{"compound": "TiWO₅", "space_group": "Pmn2₁", "system": "strained +4.5% in shear between [010] and [001]", "method": "DFT-r2SCAN", "energy difference ΔE with respect to the unstrained lattice [meV per atom]": 4.989, "shearing stress [GPa]": 2.682}
{"compound": "NiO", "space_group": "P4₂/mmc", "system": "uniaxial [100] strain of +2%", "method": "DFT-r2SCAN", "calculated E_gap [eV]": 0.0, "experimental value": "unstrained NiO (Fm-3m): band gap = 3.6 eV (direct)"}
{"compound": "PrCo3Ga2", "space_group": "P6/mmm", "method": "DFT-PBE", "E_f [eV/atom]": -0.3}
{"compound": "Cs4InVP4", "space_group": "I222", "system": "+4.5% shear strain between [010] and [100]", "method": "MACE-MPA-0 (machine-learned potential)", "energy difference ΔE with respect to the unstrained lattice [meV per atom]": 3.089, "shearing stress [GPa]": 0.622}
{"compound": "Sr₂PbMgNb₂O₉", "space_group": "P3̄m1", "method": "HSE06@PBE", "calculated min. direct gap [eV]": 4.857}
{"compound": "PtSn₂", "space_group": "I4/mmm", "method": "DFT-PBE", "calculated E_gap [eV]": 0.0}
{"compound": "Nb₂CN", "space_group": "P3̄m1", "system": "(0001) in-plane biaxial strain of +2%", "method": "DFT-PBEsol", "mean atomic volume [Å^3/atom]": 11}
{"compound": "B1 RbBr", "system": "under 4 GPa", "method": "DFT-r2SCAN", "length of lattice vector a [Å]": 6.524, "volumetric mass density [g/cm³]": 3.957, "mean nearest-neighbor separation [Å]": 3.262, "shortest bond length from Br to its first coordination sphere [Å]": 3.262, "d_max from Br to its first coordination shell [Å]": 3.262, "volume change [%]": -16.46, "experimental value": "RbBr (NaCl structure, Fm-3m) at ambient pressure: a = 6.868 Å (x-ray diffraction); RbBr (cubic, Fm-3m) at ambient pressure: density = 3.35 g/cm³ (298 K)"}
{"compound": "ordered CuS₀.₅Se₀.₅", "space_group": "P3m1", "system": "under 20 GPa", "method": "DFT-PBE", "mean atomic volume [Å^3/atom]": 16}
{"compound": "ordered Na₀.₅Li₀.₅NbSe₃", "space_group": "R3", "method": "HSE03", "calculated E_gap [eV]": 0.9}
{"compound": "VFeP", "space_group": "F4̄3m", "method": "SCAN", "harmonic average of the effective mass of holes over crystal directions [mₑ]": 0.964}
{"compound": "CuGaO₂", "space_group": "I4mm", "system": "under 8 GPa", "method": "DFT (LDA)", "remark": "doubtful: the average over energy may be far from the value at the Fermi level itself, and can even change the other way", "N(E) within ~0.2 eV of EF [states/eV per atom]": 0.308}
{"compound": "ZrTiO4", "space_group": "Cmmm", "method": "DFT (LDA)", "mean atomic volume [Å^3/atom]": 11}
{"compound": "NbMo₃Se₄Te₄", "space_group": "P3m1", "method": "PBE+D3(BJ)", "volumetric mass density [g/cm³]": 7.574, "mean nearest-neighbor separation [Å]": 2.622, "length of lattice vector a [Å]": 3.413, "lattice constant c [Å]": 26.23, "⟨dNN⟩ (Nb site, 6-fold coordination) [Å]": 2.670}
{"compound": "ordered Sn₀.₂₅Ge₀.₇₅S₀.₂₅Se₀.₇₅", "space_group": "Pm", "method": "DFT (LDA)", "harmonic average of the effective mass of holes over crystal directions [mₑ]": 0.311}
{"compound": "Mo₂Ag₂Cu", "space_group": "I4mm", "method": "DFT-PBEsol", "E_f [eV/atom]": 0.4}
{"compound": "TiVO4", "space_group": "Cmmm", "system": "+1.6% biaxial strain in the (100) plane", "method": "DFT-PBEsol", "mean atomic volume [Å^3/atom]": 10}
{"compound": "WMo3S6Se2", "space_group": "Cm", "system": "at 6 GPa", "method": "DFT-PBE", "calculated min. direct gap [eV]": 1.391}
{"compound": "Zr₂Nb₂MoC₅", "space_group": "R3̄m", "system": "(112̄0) in-plane biaxial strain of +3%", "method": "MACE-MPA-0 (machine-learned potential)", "energy difference ΔE with respect to the unstrained lattice [meV per atom]": 34.15, "mean biaxial stress (tension positive) [GPa]": 14.69}
{"compound": "MoPt2-type VNi₂", "system": "(010) in-plane biaxial strain of +0.75%", "method": "DFT-PBEsol", "mean atomic volume [Å^3/atom]": 11, "experimental value": "unstrained VNi2 (Immm): volume = 11.57 Å³/atom (diffraction)"}
{"compound": "YRu₃Al₂", "space_group": "P6/mmm", "method": "revPBE", "E_f [eV/atom]": -0.4}
{"compound": "ilmenite-type MgGeO3", "space_group": "R-3", "method": "DFT-PBEsol", "ΔE (vs. C2/m phase) [meV per atom]": -113.2}
{"compound": "ordered AlP₀.₂As₀.₈", "space_group": "R3m", "method": "DFT-PBEsol", "E_f [eV/atom]": -0.5}
{"compound": "GaB₃N₃As", "space_group": "Cm", "system": "under 2 GPa", "method": "DFT (LDA)", "remark": "doubtful", "harmonic average of the effective mass of holes over crystal directions [mₑ]": 0.391}
{"compound": "B1 MgS", "method": "DFT-PBE", "calculated min. direct gap [eV]": 3.604}
{"compound": "Ti2Mo2CN3", "space_group": "P3m1", "method": "DFT-PBE", "remark": "doubtful", "N(E) within ~0.2 eV of EF [states/eV per atom]": 0.543, "spin polarisation of the electronic states near the Fermi level [%]": -20.98, "highest spin magnetic moment among all atomic sites [μB]": 0.339}
{"compound": "RhCu₃", "space_group": "Cmmm", "system": "(001) in-plane biaxial strain of -1.5%", "method": "DFT-r2SCAN", "calculated E_gap [eV]": 0.0}
{"compound": "MgCNi₃", "space_group": "Pm3̄m", "system": "uniaxially strained by +1.6% along [001], zero transverse strain", "method": "DFT-PBE", "calculated E_gap [eV]": 0.0, "experimental value": "unstrained MgCNi3 (Pm-3m): band gap = 0 eV (a metal, no gap)"}
{"compound": "TiSiO₄", "space_group": "F4̄3m", "system": "strained +3.6% in shear between [110] and [001]", "method": "rigid-ion Morse (force field)", "energy difference ΔE with respect to the unstrained lattice [meV per atom]": 4.279, "shearing stress [GPa]": 1.902}
{"compound": "Li₅F₃Cl₂", "space_group": "R3̄m", "system": "under 3 GPa", "method": "DFT-PBEsol", "mean atomic volume [Å^3/atom]": 11}
{"compound": "Zr2Fe2AsI", "space_group": "R3m", "method": "SevenNet-l3i5 (machine-learned potential)", "mean atomic volume [Å^3/atom]": 19}
{"compound": "ordered K₀.₅Rb₀.₅YCdAs₂", "space_group": "Cm", "method": "DFT-PBEsol", "calculated E_gap [eV]": 0.7}